Calculated properties

CdCo2O3 (space group C2/m, #12), under biaxial strain of +2% in the (001) plane, other dimensions fixed by DFT (PBE) → magnetic moment 0.00 μB per atom
Y2CoIn8 (space group P4/mmm, #123) by DFT-LDA (remark: doubtful: it includes the strain energy of another functional's geometry) → formation enthalpy -0.38 eV per atom
In2Ga2As3Sb (space group Pm, #6), under biaxial strain of +2% in the (001) plane by mBJ → calculated min. direct gap 0.270 eV
CdGa2GeN4 (space group I-4, #82), under biaxial strain of -0.75% in the (001) plane by SevenNet-l3i5 (machine-learned potential) → average volume per atom 12.6 Å3/atom
GaAs (space group P6_3mc, #186), constrained to the InAs lattice by DFT-LDA → bulk modulus 21 GPa [observed: unstrained GaAs (F-43m): bulk modulus 76.9 GPa]
YNiGe3 (space group Cmmm) by LAK (remark: doubtful) → DOS within ~0.2 eV of EF 0.283 states/eV per atom
Ca3MnO4 (space group P4/mmm) by DFT (PBEsol) (remark: not the ground state; without LO-TO splitting) → highest optical phonon frequency at Γ 544 cm-1
Fe2Co2Pd (space group I4mm, #107), under biaxial strain of +1.5% in the (100) plane by PET-OMat-S (machine-learned potential) → E(ε) − E(0) 3.402 meV atom⁻¹, average in-plane stress (tensile positive) 3.000 GPa
Ga2Al4AsPSb4 (space group P3m1, #156), under biaxial strain of -0.8% in the (0001) plane by DFT (PBE) → average volume per atom 27.0 Å3/atom
β-GaN, pressure: 4.5 GPa by GW (G₀W₀@LDA) → calculated min. direct gap 2.963 eV [observed: GaN (zincblende, F-43m) at ambient pressure: band gap 3.3 eV (0 K)]
α-Sn (space group Fd-3m, #227) by DFT (PBE) → DOS within ~0.2 eV of EF 0.082 states/eV per atom, arithmetic mean of the Voigt and Reuss shear moduli 20.75 GPa, Young's modulus (Voigt–Reuss–Hill average) 51.75 GPa, elastic constant C11 53.99 GPa, elastic constant C12 24.18 GPa, elastic constant C44 25.89 GPa [observed: C11 69 GPa (gray tin, 300 K), C12 29 GPa (diamond), C44 32 GPa (inelastic neutron scattering data); Sn (body-centred tetragonal, I41/amd): shear modulus 19 GPa, Young's modulus 55 GPa]
HfPtS4 (space group P2/m, #10) by PBE+rVV10L (remark: doubtful: it includes the strain energy of another functional's geometry) → formation enthalpy -0.95 eV per atom